According to r2SCAN, a neutral vacancy on the H sublattice in BaHIS in P6₃mc, no. 186 (32-atom cell) has a net spin moment of the cell of 1 μB.
According to r2SCAN, a neutral Sb vacancy in Sc6WSb2 in P31m (27-atom cell, from the pure elements) has a formation energy of 4.0 eV.
At the SevenNet-l3i5 (machine-learned potential) level, a Ti dopant on a Hf site in cubic hafnium(IV) nitride (1 in 12) shows a substitution energy of 1.0 eV.
At the r2SCAN level, a neutral vacancy on the Bi sublattice in BiFe₂NaO₆ in R3, no. 146 (40-atom cell) shows a net spin moment of the cell of 29 μB and a largest spin moment on one atom of 3.171 μB.
At the r2SCAN level, the (101) Hf₄PSi surface in P4/mcc, no. 124 (4.0 Å film) shows a calculated band gap of 0.0 eV.
According to HSE06, open-framework silicon (Si24) has a calculated widest gap near the Fermi level of 1.027 eV and a calculated gap between filled and empty levels of 1.027 eV. Experiment gives it a band gap of 1.29 eV (powder, optical absorption edge).
At the HSE06 level, a (001) film of LaIrGe2 (about 9 Å thick, with Ni for the outermost Ir) shows a calculated band gap of 0.0 eV.
At the r2SCAN level, GeNb₂Si₅Ta in P1, no. 1 shows a density of 7.243 g/cm³, a mean distance to the nearest neighbour of 2.571 Å, a lattice constant a of 4.817 Å, a lattice constant b of 4.823 Å, a lattice constant c of 6.605 Å and a mean distance from Ge to its 10 nearest neighbours of 2.721 Å.
According to PBEsol, a neutral Zn-on-Y antisite (8-fold site) in Y4FeZn3 in P4/mmm (32-atom cell) (remark: doubtful) has a net spin moment of the cell of 4.34 μB.
According to PBEsol, a neutral vacancy on the Mg sublattice (8-fold site) in AuMg₄Sc₅ in P4/mmm, no. 123 (40-atom cell, from the pure elements) has a formation energy of 1.9 eV.
At the HSE06 level, C₂CrSc₂ in C2/m, no. 12 shows a calculated band gap of 0.0 eV.
According to PBEsol, a (10-10)-oriented film of Al₅CuY₃ (about 12 Å thick (on the ordered crystal's own axes), with Tb for the outermost Y) has a work function of 3.2 eV.